Computed values

* CsI3Mn (P6_3/mmc, hexagonal), (0001)-plane biaxial strain: -3.6%, cell clamped out of plane: r²SCAN largest atomic spin magnetic moment 4.441 μ_B, E(ε) − E(0) 13.10 meV/atom, average of the two in-plane principal stresses (tension taken as positive) -1.559 GPa [experimental value: unstrained CsI3Mn (P63/mmc): ordered moment 3.7 μB (for Mn, at a low temperature, by neutron scattering)]
* SnSi4Ge5 (I-4m2): GFN1-xTB (tight binding) lowest q = 0 optical phonon frequency ν_opt (minus sign if imaginary) 38.37 cm^-1
* CuMgO2 (Ama2, orthorhombic): PBE electronic density of states near the Fermi level (within about 0.4 eV) 0.585 states/eV per atom, spin polarization near EF -51.85 %, largest atomic spin magnetic moment 0.564 μ_B
* GeN2OSi (P2_1, monoclinic), (100) in-plane biaxial strain of +1.5%: revPBE+D3(BJ)-ATM average volume per atom 13.0 Å3/atom
* half-Heusler LuPtBi (F-43m): PBEsol theoretical density 13.57 g/cm³, mean nearest-neighbour (NN) spacing 2.844 Å, cell parameter a 6.569 Å, average distance from the Lu site to its 4 nearest neighbors 2.844 Å [experimental value: a = 6.58 Å (half-Heusler (MgAgAs type), single crystal, X-ray diffraction)]
* Li2TaSbO6 (R-3): SevenNet-0 (machine-learned potential) VRH shear modulus G 89.21 GPa, Young's modulus (Voigt–Reuss–Hill average) 219.8 GPa, elastic stiffness constant C11 245.2 GPa, elastic stiffness constant C12 56.10 GPa, elastic stiffness constant C13 96.23 GPa, elastic stiffness constant C33 247.0 GPa
* Al2As4InY (P4/mmm, tetragonal): PBEsol average volume per atom 21.1 Å3/atom
* LiFeP (P4/nmm), -1.5% uniaxial strain along [001]: r²SCAN electronic density of states near the Fermi level (within about 0.2 eV) 0.473 states/eV per atom, E(ε) − E(0) 0.939 meV/atom, axial stress under uniaxial loading (tensile positive) -1.612 GPa